Calculated properties

NaSnP [P63mc]; PET-OMAD-S+D3(BJ) (machine-learned potential); enthalpy of formation -0.33 eV/atom
rhombohedral ordered GaP₀.₅Sb₀.₅ [R3m, rhombohedral], (0001) in-plane biaxial strain of -2%; PET-MAD-S 1.6 (machine-learned potential); volume 23.7 A^3/atom
hexagonal TaAl₅ [P6₃22, hexagonal]; DFT (PBE); volume 16.3 A^3/atom
α-Al2O3 [R-3c]; DFT (PBEsol) (remark: without LO-TO splitting); top zone-centre optical mode 734 1/cm; vs experiment: highest zone-centre phonon = 751 cm⁻¹ (corundum, ceramic, Raman backscattering)
trigonal HgMg₂SeTe₂ [P3m1, trigonal]; DFT (PBEsol); volume 31.3 A^3/atom
BaNi2P2 [I4/mmm], -2% biaxial strain in the (001) plane; DFT (PBE); volume 18.4 A^3/atom
Cd2Ta2O7 [Fd-3m]; DFT (PBE); theoretical VBM–CBM gap 2.15 eV; vs experiment: band gap = 3.35 eV
tetragonal BaHfO₂S [P4/mmm, tetragonal]; AM05 (remark: doubtful); hole effective mass m_h* harmonically averaged over directions 1.579 m_0
rhombohedral BiNi₂GaO₆ [R3, rhombohedral]; DFT (r2SCAN); magnetization M 0.00 Bohr magnetons per atom
InAlAsSb [Pmm2]; PW91; volume 29.6 A^3/atom
Pb3HgS4 [R-3m]; DFT (LDA) (remark: doubtful); effective mass of electrons 0.16 m_0
Ni3Ru [R-3m]; DFT (PBE); enthalpy of formation 0.11 eV/atom
HfSTe, 2D sheet, biaxial strain ε_∥ = -1.2%; LDA+SOC; D(E) averaged from about 0.2 eV below to about 0.2 eV above E_F 0.296 states/eV per atom
tetragonal YAl₄N₅ [I4/m, tetragonal]; PET-OMAD-S+D3(BJ) (machine-learned potential) (remark: without LO-TO splitting); top zone-centre optical mode 765 1/cm
orthorhombic lead(II) titanate (PbTiO₃) [Amm2, orthorhombic], (001) in-plane biaxial strain of +1%; GW (G0W0 from PBE); theoretical VBM–CBM gap 4.02 eV
tetragonal Hf₂ZrTiO₈ [I4̄2m, tetragonal], uniaxial strain ∥ [110]: +1%; DFT (PBEsol); volume 10.7 A^3/atom
trigonal SnBi₄Te₇ [P3̄m1, trigonal], (0001) in-plane biaxial strain of +1.5%, no out-of-plane cell relaxation; HSE06@PBE (remark: doubtful: the step to a band edge, which was taken from another method's bands, may not hold here); theoretical smallest direct gap 0.549 eV
α-GeTe [R3m], +3% biaxial strain in the (0001) plane, other dimensions held; MACE-MPA-0 (machine-learned potential); E_strain 14.45 meV atom⁻¹; ⟨σ_∥⟩ (tension positive) 2.567 GPa
rhombohedral NaLiNb₂S₆ [R3, rhombohedral]; PBE+D2 (remark: doubtful: it includes the strain energy of another functional's geometry); enthalpy of formation -0.96 eV/atom
orthorhombic Ba₂InSbS₅ [Cmc2₁, orthorhombic]; DFT (PBEsol); effective mass of electrons 0.28 m_0
hexagonal RhCo [P6̄m2, hexagonal]; WC (remark: doubtful: it includes the strain energy of another functional's geometry); enthalpy of formation 0.07 eV/atom
trigonal Mn₂PI [P3m1, trigonal]; DFT (PBEsol) (remark: not the ground state); enthalpy of formation 0.19 eV/atom
Ga2PAs [P3m1]; DFT (PBEsol); theoretical smallest direct gap 0.636 eV; vs experiment: GaP0.5As0.5 (alloy, F-43m): smallest direct gap = 2.04 eV (polycrystal, 1e+17 carriers per cm³, 300 K, electroreflectance)
cubic ordered Mg₀.₅Cd₀.₅ [Pm3̄m, cubic]; DFT (PBEsol); D(E) averaged from about 0.2 eV below to about 0.2 eV above E_F 0.339 states/eV per atom
MgZnO2 [P3m1]; DFT (r2SCAN); theoretical smallest direct gap 2.291 eV; vs experiment: MgZnO2 (alloy, P63mc): band gap = 4.5 eV (film)
trigonal GaAl₂P₃ [P3m1, trigonal], (112̄0) in-plane biaxial strain of -1%; PET-OMAD-S (machine-learned potential); volume 20.1 A^3/atom
cubic CsPbCl3 [Pm-3m]; vdW-DF-cx; enthalpy of formation -1.81 eV/atom
perovskite Ti₃AlN, under 1.5 GPa pressure; TPSS; theoretical VBM–CBM gap 0.00 eV
4H-SiC [P63mc], +2.4% biaxial strain in the (0001) plane; PET-OMAD-S (machine-learned potential); E_strain 20.34 meV atom⁻¹; ⟨σ_∥⟩ (tension positive) 12.54 GPa
trigonal In₃GaSe₂S₂ [P3m1, trigonal], (0001) in-plane biaxial strain of +3%, no out-of-plane cell relaxation; PET-MAD-S 1.6+D3(BJ) (machine-learned potential); E_strain 14.76 meV atom⁻¹; ⟨σ_∥⟩ (tension positive) 2.762 GPa
2H-WSe2 [P63/mmc], -0.8% uniaxial strain along [1-100]; MACE-MPA-0+D3(BJ) (machine-learned potential); volume 20.5 A^3/atom; vs experiment: unstrained WSe2 (P63/mmc): volume = 20.26 Å³/atom (diffraction)
tetragonal CoNiSi₄ [P4/mmm, tetragonal], uniaxial strain ∥ [001]: +2%; PET-OMat-S (machine-learned potential); volume 13.0 A^3/atom